Crystal & Space group & System & measured & Functional & Remark & Result \\
\hline
In3NAs2 & P3m1 & +3% uniaxial strain along [0001] & - & PBEsol & - & ⟨ε$_{⊥}$⟩ -0.851 % \\
Hf$_{4}$CN$_{3}$ & Cmmm & - & - & TPSS & - & electronic density of states near the Fermi level (within about 0.2 eV) 0.251 states/eV per atom \\
zinc-blende BeS & F-43m & -1.5% biaxial strain in the (111) plane, other dimensions held & - & GW (G₀W₀@r²SCAN) & - & calculated smallest direct gap 7.393 eV \\
PbZn4SeTe4 & R3m & - & - & HSE06 & - & theoretical density 5.731 g/cm3; average nearest-neighbour interatomic distance 2.652 Å; a 4.313 Å; c-axis length 57.10 Å; ⟨d$_{NN}$⟩ (Pb site, 4-fold coordination) 3.124 Å \\
LuTaN2O & Ima2 & - & - & PBEsol & - & K$_{0}$ 230 GPa \\
antifluorite Na$_{2}$Se & - & - & - & HSE06 & - & calculated VBM–CBM gap 3.04 eV \\
MgMn3AuSn & R3m & - & - & SevenNet-0 (machine-learned potential) & not the ground state; doubtful: it relaxed to a cell whose proportions differ from the given one's by over 8% & formation energy per atom 0.14 eV atom⁻¹ \\
Na$_{3}$CrMo$_{2}$O$_{6}$ & C2/m & - & - & PBEsol & not the ground state & volume per atom 10.2 Å³/atom \\
HfV$_{3}$P$_{2}$ & I4mm & - & - & PBEsol & - & electronic density of states near the Fermi level (within about 0.2 eV) 0.799 states/eV per atom; polycrystalline shear modulus in the Voigt-Reuss-Hill approximation 65.77 GPa; VRH Young's modulus 177.9 GPa; C$_{11}$ 229.4 GPa; C$_{12}$ 209.7 GPa; C$_{13}$ 142.0 GPa \\
Cs2Ag2TiS4 & C222 & - & - & PBEsol & - & formation energy per atom -1.06 eV atom⁻¹ \\
AlB$_{2}$N$_{2}$P & I-4m2 & uniaxial [110] strain of +3%, laterally clamped & - & mBJ & - & calculated smallest direct gap 2.228 eV \\
BaAu$_{2}$PbTe$_{4}$ & I222 & - & - & PBEsol & doubtful: it relaxed to a cell whose proportions differ from the given one's by over 8% & volume per atom 32.3 Å³/atom \\
Cs$_{2}$KZrOBr$_{5}$ & I4mm & - & - & r2SCAN & without LO-TO splitting & highest Γ-point phonon frequency 838 cm-1 \\
CaZnO2 & P-4m2 & - & - & PBEsol0+SOC & - & calculated VBM–CBM gap 3.32 eV \\
wurtzite BeO & P6$_{3}$mc & +2.25% [1-100]/[11-20] shear strain & unstrained BeO (P63mc): band gap = 10.6 eV & PBE0-1/3 & - & calculated VBM–CBM gap 11.20 eV \\
HfGe$_{2}$ & Cmcm & uniaxial strain ε = +2% along [001] & - & r2SCAN & - & frequency of the lowest Γ-point optical mode (negative values denote imaginary frequencies) 63.93 cm-1 \\
PdNb2S4Se2 & C2/m & - & - & HSE06+D3(BJ) & - & formation energy per atom -0.98 eV atom⁻¹ \\
Zr$_{3}$TiFe$_{2}$Al$_{6}$ & R3m & - & - & EAM (force field) & doubtful: it relaxed to a cell whose proportions differ from the given one's by over 8% & K$_{0}$ 121 GPa \\
Mo$_{2}$N & R-3m & P = 2 GPa & - & HISS & - & frequency of the lowest Γ-point optical mode (negative values denote imaginary frequencies) 125.5 cm-1 \\
CsZnInBr$_{5}$Cl & P1 & - & - & HSE06 & - & highest Γ-point phonon frequency of the simulation cell 237.0 cm-1; mixing energy relative to CsZnInCl$_{6}$ and CsZnInBr$_{6}$ in the P312 structure 0.251 meV atom⁻¹ \\
Sr$_{3}$SSe$_{2}$ & P-3m1 & - & - & r2SCAN & - & Debye temperature derived from elastic moduli 291.1 K \\
MnSiO$_{3}$ & R-3 & - & MnSiO3 (P-1): formation enthalpy = -301.3 kcal/mol (291 K, crystalline) & BLYP & doubtful: it includes the strain energy of another functional's geometry & formation energy per atom -2.17 eV atom⁻¹ \\
In$_{4}$PNSb$_{2}$ & Amm2 & - & - & r2SCAN & - & volume per atom 27.0 Å³/atom \\
Ge$_{5}$HfN$_{8}$ & R-3m & - & - & M11-L & - & hole conductivity effective mass (directional harmonic mean) 0.370 mₑ \\
BaHfSb$_{2}$O$_{8}$ & C2/m & - & - & PBEsol & - & volume per atom 16.9 Å³/atom \\
In$_{4}$AlPAs$_{4}$ & Imm2 & - & - & PBEsol & without LO-TO splitting & highest Γ-point phonon frequency 345 cm-1 \\
Al2SSe2 & Cc & - & - & optB88-vdW & - & m$_{e}$* 0.25 mₑ \\
KLiTa$_{2}$O$_{6}$ & Fm-3m & - & - & r2SCAN & - & calculated VBM–CBM gap 2.73 eV \\
Zr$_{2}$Ru$_{3}$Si & R-3m & - & - & r2SCAN & - & ρ$_{0λ}$ along c 8.389 10⁻¹⁶ Ω m² \\
hexagonal diamond Sn & - & - & Sn (I41/amd): volume = 27.06 Å³/atom (298 K, diffraction) & GFN1-xTB (tight binding) & - & volume per atom 34.5 Å³/atom \\
K$_{2}$AgI$_{2}$Br & Immm & - & - & MS2 & doubtful: it includes the strain energy of another functional's geometry & formation energy per atom -1.21 eV atom⁻¹ \\
NaCuAl$_{2}$O$_{4}$ & R-3m & 1:1 superlattice & - & CAM-B3LYP & - & calculated VBM–CBM gap 6.97 eV \\